Calculated properties

BaPdGe2 [R-3m] by DFT (PBEsol) -> enthalpy of formation -0.7 eV atom⁻¹
CaPtGe [P21/c] by r2SCAN meta-GGA -> enthalpy of formation -1.0 eV atom⁻¹
VTe2 [R3m] by vdW-DF2 (remark: doubtful: it includes the strain energy of another functional's geometry) -> enthalpy of formation -0.1 eV atom⁻¹
Cu6BiSbTe8 [Amm2] by BLYP (remark: doubtful: it includes the strain energy of another functional's geometry) -> enthalpy of formation 0.1 eV atom⁻¹
Mg4In4Ga [Cm] by MACE-MPA-0 (machine-learned potential) -> enthalpy of formation -0.1 eV atom⁻¹
BaZnSe2 [Pnma] by vdW-DF3-opt1 (remark: doubtful: it includes the strain energy of another functional's geometry) -> enthalpy of formation -1.3 eV atom⁻¹
Pd8AuIn2 [Immm] by r2SCAN+SOC -> enthalpy of formation -0.3 eV atom⁻¹
Co4Ni2Cu [P3m1] by DFT-LDA (remark: doubtful: it includes the strain energy of another functional's geometry) -> enthalpy of formation 0.0 eV atom⁻¹
InAl4Sb5 [I-4m2] by HSE06 hybrid DFT -> enthalpy of formation -0.3 eV atom⁻¹
Zr2Mo2C3 [R3m] by r2SCAN meta-GGA -> enthalpy of formation -0.4 eV atom⁻¹
Ag4CuIn3 [P3m1] by SevenNet-0 (machine-learned potential) -> enthalpy of formation 0.1 eV atom⁻¹
LaRhGe [C2/m] by PET-OMat-S (machine-learned potential) -> enthalpy of formation -0.9 eV atom⁻¹
Pb2CdSe2Te [Immm] by optB86b-vdW (remark: doubtful: it includes the strain energy of another functional's geometry) -> enthalpy of formation -0.5 eV atom⁻¹
Sc4RhPd3 [P4/mmm] by DFT-LDA (remark: doubtful: it includes the strain energy of another functional's geometry) -> enthalpy of formation -1.0 eV atom⁻¹
Sc2ZrO [P63/mmc] by MACE-MPA-0 (machine-learned potential) -> enthalpy of formation -1.5 eV atom⁻¹
weberite Na2NiCrF7 by DFT (PBEsol) -> enthalpy of formation -2.5 eV atom⁻¹
In6TeS2Se3 [P3m1] by PET-OMat-S+D3(BJ) (machine-learned potential) -> enthalpy of formation -0.5 eV atom⁻¹
α-Ga2O3 [R-3c] by DFT-LDA (remark: doubtful: it includes the strain energy of another functional's geometry) -> enthalpy of formation -2.2 eV atom⁻¹; vs lab value: Ga2O3 (C2/m): formation enthalpy -1089 kJ/mol, or -2.258 eV/atom (298 K, Kubaschewski thermochemical tables)
CaY3Zr2N6 [C2/m] by r2SCAN+rVV10+SOC (remark: doubtful: it includes the strain energy of another functional's geometry) -> enthalpy of formation -2.0 eV atom⁻¹
MgSc4Zr [P4/mmm] by HSE06 hybrid DFT (remark: doubtful: it includes the strain energy of another functional's geometry) -> enthalpy of formation 0.0 eV atom⁻¹
Y8FeSb3TeSe3 [C2/m] by SevenNet-l3i5 (machine-learned potential) -> enthalpy of formation -1.2 eV atom⁻¹
W3Al8 [C2/m] by PET-MAD-S 1.6 (machine-learned potential) -> enthalpy of formation -0.2 eV atom⁻¹
PbAt2 [P63mc], sheet, 1 layer by DFT (PBEsol) (remark: doubtful: it includes the strain energy of another functional's geometry) -> enthalpy of formation -0.6 eV atom⁻¹
SrPtZn [P4/nmm] by PET-MAD-S 1.6 (machine-learned potential) -> enthalpy of formation -0.8 eV atom⁻¹